When AlBN2 (Pmc21) (+3% uniaxial strain along [100], other dimensions held) is calculated with DFT (r2SCAN), the theoretical minimum direct band gap is 4.924 eV. When a 2D slab of BiSbS3 (on the lattice of BiSbSe3) is calculated with DFT-PBE, the theoretical minimum direct band gap is 1.181 eV. We ran HSE06@PBE on cubic RbKCd2F6 (Fm-3m, cubic) and found that its theoretical minimum direct band gap is 4.989 eV. When tetragonal Zr2GeSiO8 (I-4, tetragonal) (-1% biaxial strain in the (100) plane) is calculated with HSE06@PBE, the theoretical minimum direct band gap is 6.212 eV. When trigonal Zn6SeTe5 (P3m1, trigonal) (-2% uniaxial strain along [1-100]) is calculated with HSE06@PBE, the theoretical minimum direct band gap is 1.470 eV. When a 2D slab of WSeTe (+1.2% biaxial strain in its plane) is calculated with HSE06@PBE, the theoretical minimum direct band gap is 1.603 eV. Experimentally, WMoS2Se2 (alloy, P63/mmc) has an optical gap of 1.74 eV (nanostructure, UV-Vis absorbance). When WMoS2Se2 (P-3m1) (+1% uniaxial strain along [1-100]) is calculated with DFT (r2SCAN), the theoretical minimum direct band gap is 1.321 eV. As measured, Tl2As2SnS6 (P-3) has a band gap of 1.68 eV (powder, diffuse reflectance). When erniggliite (Tl2As2SnS6) is calculated with PW91, the theoretical minimum direct band gap is 1.150 eV. When Mg2SiGeO6 (R3) (+1% biaxial strain in the (0001) plane) is calculated with PBE0@PBE, the theoretical minimum direct band gap is 7.395 eV. Measurements on MgF2 (P42/mnm) find a band gap of 12.4 eV (reflectance). When fluorite MgF2 is calculated with DFT-PBEsol, the theoretical minimum direct band gap is 6.909 eV. We ran PBE0@PBE on trigonal Cd2ZnSeTe2 (P3m1, trigonal) (+0.8% biaxial strain in the (10-10) plane) and found that its theoretical minimum direct band gap is 1.449 eV. We ran HSEsol on cubic Ba2LaNbO6 (Fm-3m, cubic) and found that its theoretical minimum direct band gap is 4.536 eV. We ran PBE+D3+SOC on Cs2LiInF6 (Fm-3m) and found that its theoretical minimum direct band gap is 5.229 eV. When BN (hexagonal (h-BN), P63/mmc) is measured, the smallest direct gap is 6.45 eV (film, doped, 300 K, photocurrent excitation spectroscopy). We ran HSE06@PBE on w-BN (P63mc, hexagonal) (+1% uniaxial strain along [0001]) and found that its theoretical minimum direct band gap is 9.940 eV. When monoclinic In2Al2P3Sb (Pm, monoclinic) is calculated with DFT-PBE (remark: doubtful: the gap is so narrow that the bands may be crossed or inverted), the theoretical minimum direct band gap is 0.088 eV. Measurements on Si3N4 (γ, spinel, Fd-3m) find a band gap of 5.05 eV (direct). We ran DFT-PBE on willemite-II Si3N4 and found that its theoretical minimum direct band gap is 4.262 eV. When cubic MgCdGa4O8 (F-43m, cubic) is calculated with rSCAN, the theoretical minimum direct band gap is 2.683 eV. We ran DFT-PBEsol on trigonal Sc2InN3 (P-3m1, trigonal) (+1% uniaxial strain along [0001]) and found that its theoretical minimum direct band gap is 2.064 eV. Experimentally, SnO2 (rutile, P42/mnm) has a band gap of 3.5 eV. We ran DFT (LDA) on SnO2 (P6222) and found that its theoretical minimum direct band gap is 2.046 eV. Experimentally, unstrained MgAl2S4 (Pnma) has a band gap of 4.33 eV (single crystal, 13 K, optical absorption). When spinel MgAl2S4 (+0.5% biaxial strain in the (001) plane) is calculated with DFT-PBEsol, the theoretical minimum direct band gap is 2.400 eV. When cubic Na3SbSe4 (I-43m, cubic) is calculated with DFT (r2SCAN), the theoretical minimum direct band gap is 1.439 eV. When a 2D slab of SnSSe is calculated with optB88-vdW, the theoretical minimum direct band gap is 1.354 eV. We ran DFT (LDA) on monoclinic ZrGeSiN4 (Pm, monoclinic) and found that its theoretical minimum direct band gap is 1.812 eV. When rhombohedral InGaCdO4 (R3m, rhombohedral) is calculated with DFT (LDA), the theoretical minimum direct band gap is 0.711 eV. We ran HSE06@PBE on tetragonal MgAg2SiS4 (I-4, tetragonal) (+4.5% biaxial strain in the (001) plane) and found that its theoretical minimum direct band gap is 2.988 eV. When hexagonal TiSiC2 (P63mc, hexagonal) (+1.6% uniaxial strain along [0001]) is calculated with DFT-PBEsol, the theoretical minimum direct band gap is 0.929 eV. Measurements on Mg2Ge (Fm-3m) at ambient pressure find a smallest direct gap of 1.64 eV. When antifluorite Mg2Ge (at 2 GPa) is calculated with DFT-PBE (remark: doubtful: the gap is so narrow that the bands may be crossed or inverted), the theoretical minimum direct band gap is 1.326 eV. When ZrGeO4 (P4/nbm) is calculated with DFT (LDA), the theoretical minimum direct band gap is 3.589 eV. Measurements on unstrained HfO2 (monoclinic, P21/c) find a smallest direct gap of 5.61 eV (powder, 300 K, diffuse reflectance). When tetragonal HfO2 (P42/nmc, tetragonal) (+1% biaxial strain in the (001) plane) is calculated with HSE06@PBE, the theoretical minimum direct band gap is 6.478 eV. We ran HSE06@PBE on tetragonal BaPbZr2O6 (P4/mmm, tetragonal) and found that its theoretical minimum direct band gap is 4.864 eV. When rhombohedral Zn3TeO6 (R3, rhombohedral) (-3.6% biaxial strain in the (0001) plane, other dimensions held) is calculated with DFT-PBEsol, the theoretical minimum direct band gap is 1.534 eV. We ran HSEsol on orthorhombic NbW2ReSe8 (Pmm2, orthorhombic) (on the lattice of NbW2ReS8) and found that its theoretical minimum direct band gap is 1.370 eV.